Calculated properties

crystal	space group	system	experiment	functional	remark	result
HgSe3Te3Zn5	P3m1, #156	-	-	Stillinger-Weber (force field)	-	volume 26.4 Å³ per atom
Ag3Ti	Fm-3m, #225	-	-	HSE06 hybrid DFT	-	density of states within about 0.2 eV of the Fermi level 0.761 states/eV per atom; mean Fermi velocity 4.556 10⁵ m/s
NiIn2SnO6	R3	-	-	HSE12	-	volume 11.7 Å³ per atom
CLaN2O2Y	P3m1, #156	-	-	r2SCAN meta-GGA	doubtful	hole mass (harmonic mean over directions) 2.116 m_e
Lu4Te3S4	C2/m	-	-	r2SCAN meta-GGA	-	volume 26.3 Å³ per atom
AgZnIn2	R-3m	-	-	PET-MAD-S 1.6 (machine-learned potential)	-	formation energy 0.04 eV per atom
Mo2NbO6Ti	R3, #146	pressurized to 10 GPa	-	r2SCAN meta-GGA	-	lattice constant a 4.860 Å; lattice constant c 15.54 Å; density 6.718 g/cm³; mean distance to the nearest neighbour 2.002 Å; shortest distance from Ti to its first shell of neighbours 1.941 Å; longest distance from Ti to its first shell of neighbours 2.064 Å
B2O4Pb	Cccm, #66	-	-	r2SCAN meta-GGA	doubtful	mean electron effective mass 1.00 electron masses
MnFeNi4Ga2	P4/mmm	+1% uniaxial strain along [001]	-	r2SCAN meta-GGA	-	density of states within about 0.2 eV of the Fermi level 0.390 states/eV per atom; spin polarisation near the Fermi level -10.89 %; largest spin moment on one atom 3.733 μB; energy relative to the unstrained cell 0.283 meV/atom; uniaxial stress, positive in tension 0.735 GPa
As4BGa4Sb	R3m, #160	-	-	vdW-DF2	doubtful: it includes the strain energy of another functional's geometry	formation energy 0.03 eV per atom
Cd3S2Se4Zn3	Pm, #6	-0.8% isotropic strain within the (001) plane	-	r2SCAN meta-GGA	-	longest distance from Cd to its first shell of neighbours 2.638 Å; strain normal to the (001) plane 0.595 %
PTa	Cmcm, #63	-	-	r2SCAN meta-GGA	doubtful: two programs disagree under PBEsol	extinction coefficient at 589 nm 2.881
Li2SiO3	Cmc21	-	formation enthalpy = -1648.1 kJ/mol (298 K)	PBEsol+D3(BJ)	doubtful: it includes the strain energy of another functional's geometry	formation energy -2.59 eV per atom
LaSn2BiO6	R-3	-	-	r2SCAN meta-GGA	-	volume 16.7 Å³ per atom
Br	P2_1/c, #14	-	Br (Cmce): volume = 33.99 Å³/atom (250 K, diffraction)	SevenNet-l3i5+D3(BJ) (machine-learned potential)	doubtful: it relaxed to a cell whose proportions differ from the given one's by over 8%	volume 31.4 Å³ per atom
Ag2ClI	P3m1	+1.5% uniaxial strain along [11-20], other dimensions held	-	GFN1-xTB (tight binding)	-	energy relative to the unstrained cell 1.111 meV/atom; uniaxial stress, positive in tension 0.734 GPa
InLuTe3	Cmc2_1, #36	-	-	r2SCAN+D3(BJ)	-	hole mass (harmonic mean over directions) 0.375 m_e
Sr2CoN2O8	C2/m	at 4 GPa	-	r2SCAN meta-GGA	doubtful: the cells may be in different spin or electronic states, so their differences needn't come from the stated change	volume 12.3 Å³ per atom
La6O2Sn3	I4/mmm, #139	+1.6% isotropic strain within the (001) plane	-	MACE-MPA-0 (machine-learned potential)	-	energy relative to the unstrained cell 4.431 meV/atom; mean in-plane stress, positive in tension 1.483 GPa
KO6PbTa2	Fm-3m, #225	-	-	MS2	-	density of states within about 0.2 eV of the Fermi level 0.248 states/eV per atom
KNbSe2	P63/mmc	-	volume = 22.34 Å³/atom (diffraction)	DFT-LDA	-	volume 21.5 Å³ per atom
Hg5Se4Te	R3m, #160	biaxially strained by +3% in the (0001) plane, cell otherwise fixed	-	Stillinger-Weber (force field)	-	energy relative to the unstrained cell 17.46 meV/atom; mean in-plane stress, positive in tension 3.047 GPa
Ti4Rh4Bi3As	P-43m	-	-	DD-PBE0	-	computed smallest direct gap 1.020 eV; median energy of the optical transitions 2.940 eV
Cs4Sn2Cl4IBr3	Amm2	-	-	HSE06 hybrid DFT	doubtful	refractive index at 193 nm 1.725; extinction coefficient at 193 nm 0.841